DFT-PBEsol predicts that a neutral K interstitial (K_i) in potassium chloride (32-atom cell, Cl-rich) (remark: doubtful: it includes the strain energy of another functional's geometry) has a formation energy of 6.0 eV.
DFT (LDA) predicts that a neutral vacancy on the N sublattice (V_N) (site 4 of 8) in ordered Ge1.5Si1.5N4 (Cc) (28-atom cell, from the pure elements) (remark: doubtful: it includes the strain energy of another functional's geometry) has a formation energy of 5.1 eV.
In experiments on BN (R3m), the optical gap is 6.15 eV (film, 1 layer, 4 K, deep-UV reflectance contrast). HSE06@PBE predicts that an atomically thin sheet of rhombohedral boron nitride (1 layer) has a theoretical band gap of 5.6 eV.
DFT-PBE gives neutral antisite As on the P sublattice (As_P) in Al5GaP2As4 (Cm) (36-atom cell) a theoretical width of the largest electronic gap close to EF of 1.433 eV and a theoretical ε(lowest unoccupied) − ε(highest occupied) of 1.433 eV.
WC predicts that the (10-10) surface of AuCdSn2 intermetallic (P-3m1) (15.6 Å film) (remark: doubtful: it includes the strain energy of another functional's geometry) has an E_surf of 0.6 J m⁻².
revPBE predicts that the (110) surface of OsRhAl2 intermetallic (Fm-3m) (16.9 Å film) (remark: doubtful: it includes the strain energy of another functional's geometry) has an E_surf of 2.1 J m⁻².
DFT-PBE predicts that substitutional P on the Ge site (P_Ge) (site 2 of 5) in ordered Sn0.375Ge0.625 (P3m1) (20% P) has an a-axis lattice constant of 4.348 Å, a c-axis length of 13.64 Å, an average nearest-neighbor distance at the 4-coordinate dopant site of 2.507 Å and a change in cell volume per atom of -1.785 %.
SCAN predicts that the (110) surface of LiBiI4 (Imma) (12.5 Å film) has an ionisation energy of 6.5 eV.
DFT-PBEsol predicts that a slab cut parallel to the (100) plane of LaMnAs (lanthanum manganese arsenide) (about 8 Å thick (on the ordered crystal's own axes), with Y for the outermost La) has a net spin moment of 0.5 μ_B/atom.
DFT (LDA) predicts that the (11-20) surface of Ga3PAsSb (P3m1) (8.1 Å film) (remark: doubtful: it includes the strain energy of another functional's geometry) has an E_surf of 0.7 J m⁻².
PBEsol+D3(BJ) gives the (100) surface of Ca2Au2Pb intermetallic (P4/mbm) (4.0 Å film) (remark: doubtful: it includes the strain energy of another functional's geometry) an E_surf of 1.3 J m⁻².
SevenNet-0+D3(BJ) (machine-learned potential) predicts that a neutral P-on-Al antisite in GaAlP2 (P-4m2) (32-atom cell, from the pure elements) has a formation energy of 1.6 eV.
PBE0@PBE gives ordered Al0.75In0.25P (P-43m) a theoretical width of the largest electronic gap close to EF of 3.023 eV and a theoretical ε(lowest unoccupied) − ε(highest occupied) of 3.023 eV.
r²SCAN+D3(BJ)-ATM predicts that the neutral O interstitial (O_i) in SnTiS3Se (P3m1) (under +1.6% of biaxial strain in the (0001) plane, 24-atom cell, from the pure elements) (remark: doubtful: it includes the strain energy of another functional's geometry) has a formation energy of -1.0 eV.
DFT (LDA) gives MoW2S4Se2 (Cm) a harmonic mean of the directional hole effective masses of 0.775 m0.
PBE+D3(BJ) gives a neutral Se vacancy (site 1 of 2) in Ga4Te2SeS (P3m1) (48-atom cell, from the pure elements) a formation energy of 3.1 eV.